| compound | symmetry | experiment | theory | calculated smallest direct gap [eV] |
|---|---|---|---|---|
| alpha-quartz SiO2 | P3221 | SiO2 (P42/mnm): optical gap = 8.75 eV (single crystal, 290 K, optical absorption threshold) | LDA | 6.160 |